r2SCAN+D3(BJ) gives La2GaSi2 [#71] a formation energy of -0.70 eV per atom.

DFT-r2SCAN predicts that Ba2MnZn2As2O2 [I4/mmm] (+1% biaxial strain in the (001) plane) has a density of states within about 0.2 eV of the Fermi energy of 0.051 states/eV per atom, a spin polarisation near the Fermi level of 46.52 %, a maximum site-projected spin moment of 4.203 μB, a ΔE vs. the undeformed cell of 1.971 meV atom⁻¹ and a mean in-plane stress (negative in compression) of 1.611 GPa.

DFT-PBEsol predicts that α-tin monosulfide [#62] (+1.5% biaxial strain in the (001) plane) (remark: without LO-TO splitting) has an ω_max(Γ) of 275 cm^-1.

PET-OMAD-S (machine-learned potential) predicts that ZrFeRhGa [#216] has a lowest zone-centre optic mode frequency (negative when imaginary) of 187.2 cm^-1.

DFT-HSE06 gives Ni2Ag3 [#166] (remark: doubtful) a volume per atom of 15.4 Å³ per atom.

r2SCAN+rVV10 predicts that Au2Ag3 [#166] (on the lattice of Ni2Ag3) has a density of states within about 0.2 eV of the Fermi energy of 0.233 states/eV per atom.

DFT-r2SCAN predicts that Pd3Ni3CuAu2In3 [#2] has a volume per atom of 15.1 Å³ per atom.

DFT-r2SCAN predicts that Y3Zn2Si [P4/mmm] has a lowest zone-centre optic mode frequency (negative when imaginary) of 68.14 cm^-1.

DFT-r2SCAN predicts that ZnVO3 [#63] (remark: without LO-TO splitting) has an ω_max(Γ) of 982 cm^-1.

DFT-PBEsol gives Ti2FeZn3 [R-3m] (remark: doubtful) a net spin moment of 0.00 μB/atom.

vdW-DF-C09 gives LiVO2 [#166] a calculated band gap of 0.00 eV.

DFT-HSE06 predicts that Ba2LaTaO6 [#12] has a calculated band gap of 5.09 eV.

rVV10 gives ordered SnHgS0.5TeSe0.5 [#6] a volume per atom of 29.0 Å³ per atom.

DFT-PBEsol predicts that CdAsP [#24] has an average lattice thermal conductivity at 300 K of 4.016 W m⁻¹ K⁻¹ and a lattice thermal conductivity (κ_xx + κ_yy + κ_zz)/3 at 300 K with one isotope per element of 4.051 W m⁻¹ K⁻¹.

DFT-r2SCAN gives ordered Ba0.5Sr0.5CuAs [#164] a density of states within about 0.2 eV of the Fermi energy of 0.096 states/eV per atom.

PET-OMat-S (machine-learned potential) gives CsMgAuS2 [#67] (remark: without LO-TO splitting) an ω_max(Γ) of 355 cm^-1.

DFT (LDA) predicts that InAsO4 [I41/a] has an incompressibility of 177 GPa.

SCAN gives Zr2SiPTe2 [#115] (remark: doubtful: it includes the strain energy of another functional's geometry) a formation energy of -0.97 eV per atom.

HISS predicts that ZnTl2SnP4 [#121] has a volume per atom of 24.4 Å³ per atom.

DFT-r2SCAN predicts that ordered CdSe0.25Te0.75 [#38] has a calculated smallest direct gap of 0.837 eV.

r2SCAN+D3(BJ)-ATM predicts that RbAlSbH [#156] has a calculated band gap of 2.19 eV.

DFT-PBEsol predicts that Zn2ZrO4 [#55] has a m_h* (harmonic average over directions) of 1.495 m₀, a G_Hill of 58.34 GPa, an E_Hill of 156.7 GPa, an isotropic Poisson ratio (VRH) of 0.343 and a longitudinal wave speed c_L in a polycrystal of 6.497 km s⁻¹.

DFT-PBEsol gives WTiRh6 [#187] (remark: without LO-TO splitting) an ω_max(Γ) of 262 cm^-1.

As measured, BN (hexagonal layered, P63/mmc) has a smallest direct gap of 6.36 eV (film, 300 K, photocurrent excitation spectroscopy). optB88-vdW gives cubic boron nitride (-2.4% uniaxial strain along [001]) a calculated smallest direct gap of 8.632 eV.